Simulation summary

formula  symmetry  functional  remark  ΔE_f [eV atom⁻¹]  measured
YPt2CdP  P4/nmm  DFT (LDA)  doubtful: it includes the strain energy of another functional's geometry  -0.65  -
ordered Hf0.5Zr0.5H2  No. 227  DFT (r2SCAN)  -  -0.58  -
gallium mononitride (GaN)  No. 194  MACE-MPA-0 (machine-learned potential)  -  0.02  GaN (P63mc): formation enthalpy = -37.7 kcal/mol (standard heat of formation extracted from N2 equilibrium pressure curve, equilibrium N2 pressure)
LaSnScTiO6  No. 216  SevenNet-0 (machine-learned potential)  -  -2.85  -
Si3CO8  No. 65  revPBE+D3(BJ)  doubtful: it includes the strain energy of another functional's geometry  -1.70  -
NbTi4N5  No. 166  PET-OMAD-S (machine-learned potential)  -  -1.81  -
platinum monosilicide (PtSi)  No. 216  DFT-PBE  doubtful: it includes the strain energy of another functional's geometry  -0.39  PtSi (Pnma): formation enthalpy = -120 kJ/mol (298.15 K)
LiNiGa  No. 189  PET-OMat-S (machine-learned potential)  -  -0.27  -